First-principles data

Formula	Space group	Functional	Result	measured
BaSm2Se4	Pnma, no. 62	r2SCAN+rVV10	electron density of states mass 0.57 m_e; effective density of conduction states at 300 K 1.1e+19 per cm³; distance to the next conduction band 0.22 eV; hole mass 0.79 m_e; hole density of states mass 1.1 m_e; effective density of valence states at 300 K 3.1e+19 per cm³	-
Sr2GaGeN	P21/m, no. 11	r2SCAN	quadrupole coupling size (Ge) 14.5 MHz; highest NQR line (Ge) 2.32 MHz; field gradient Vzz (N) -2.52 ×10²¹ V/m²; field gradient's asymmetry (N) 0.66; quadrupole coupling size (N) 1.24 MHz; highest NQR line (N) 1.14 MHz	-
C15H15NO3	P21, no. 4	r2SCAN+rVV10	calculated band gap 3.95 eV	-
C6H12F6O8S4Sr	C2/c, no. 15	r2SCAN+rVV10	field gradient Vzz (Sr) 4.84 ×10²¹ V/m²; field gradient's asymmetry (Sr) 0.01; quadrupole coupling size (Sr) 35.7 MHz; highest NQR line (Sr) 5.95 MHz	-
ScCo4Sn	F-43m, no. 216	r2SCAN	absorption of a small sphere in water (400 to 700 nm) 12 μm²/μm³; absorption of a small sphere in water (700 to 1350 nm) 2.6 μm²/μm³	-
Eu3VO5(OH)3	P21/m	r2SCAN	mean Bader basin volume (Eu) 15.6 Å³; mean Bader basin volume (V) 6.9 Å³; mean Bader basin volume (O) 14.2 Å³; mean Bader basin volume (H) 2.4 Å³	-
Sr2PdAg3Ga4	P-4m2, no. 115	r2SCAN	nearest neighbours (Ag–Ga) 2.57 Å; nearest neighbours (Pd–Ga) 2.57 Å; nearest neighbours (Sr–Ag) 3.37 Å	-
Sr4Ge3Si	Pmm2	r2SCAN	shear modulus 31.5 GPa; Young's modulus 76.1 GPa; Poisson ratio 0.21; density 4.34 g/cm³; hydrostatic bulk modulus 43.1 GPa; universal anisotropy index 0.20	-
Hf2ZrPd2Cu2As4	Pm, no. 6	r2SCAN	states at the Fermi level per eV per atom of its element (Hf 5d) 0.71; states at the Fermi level per eV per atom of its element (Zr 4d) 0.93; states at the Fermi level per eV per atom of its element (Pd 4d) 0.24; states at the Fermi level per eV per atom of its element (Cu 3d) 0.095; states at the Fermi level per eV per atom of its element (As 4s) 0.016; states at the Fermi level per eV per atom of its element (As 4p) 0.15	-
Sc4Co7Si6	Im-3m, no. 229	r2SCAN	electrons per atom (filled shells, Sc 3d) 2.0; band centre from the Fermi level (filled shells, Sc 3d) -2.43 eV; electrons per atom (filled shells, Co 3d) 8.0; band centre from the Fermi level (filled shells, Co 3d) -1.72 eV; electrons per atom (filled shells, Si 3p) 3.1; band centre from the Fermi level (filled shells, Si 3p) -3.40 eV	-
Ba3Zr2S7	Cmmm, no. 65	HSE06	calculated least direct gap 1.27 eV; calculated band gap with spin-orbit coupling 1.15 eV	Ba3Zr2S7 (P42/mnm): band gap 1.28 eV (single crystal, 295 K, photoluminescence peak)
Sr6GaSi2	Immm	r2SCAN	nearest neighbours (Si–Si) 2.41 Å; nearest neighbours (Sr–Si) 3.19 Å; nearest neighbours (Sr–Ga) 3.43 Å	-